DFT results

cubic TiC by r2SCAN → mean atomic volume 10.1 A^3/atom; vs measured: volume = 10.13 Å³/atom (diffraction)
ScMn3O6 [No. 1] by r2SCAN → mean atomic volume 10.4 A^3/atom
Be3Ca3Te2O12 [No. 230] by r2SCAN → mean atomic volume 10.6 A^3/atom
MgCd [Pm-3m] by r2SCAN → mean atomic volume 20.9 A^3/atom; vs measured: MgCd (Pmma): volume = 21.31 Å³/atom (diffraction)
BS [No. 12] by rev-vdW-DF2 → mean atomic volume 14.1 A^3/atom
Cd3MgSb4 [No. 7] by r²SCAN+rVV10 → mean atomic volume 28.7 A^3/atom
InCsO2 [No. 122] by r²SCAN+rVV10 → mean atomic volume 20.5 A^3/atom
Ti2TcRu [Fm-3m] by r2SCAN → mean atomic volume 14.6 A^3/atom